Simulation summary

[GGA-PBEsol] Fe2NiSi (iron nickel silicide) in F-43m, at 5 GPa: net moment = 1.09 μB/atom; vs experimental value: Fe2NiSi (inverse Heusler, Hg2CuTi type, F-43m) at ambient pressure: saturation moment per atom = 1.025 μB (SQUID magnetometry)